Sc3TlC (Pm-3m): calculated and measured properties

Lattice constant a: calculated: DFT-PBEsol 4.503 Å; DFT-r2SCAN 4.544 Å; DFT-PBE 4.556 Å | experiment: 4.517 Å (cubic antiperovskite); 4.51 Å (powder)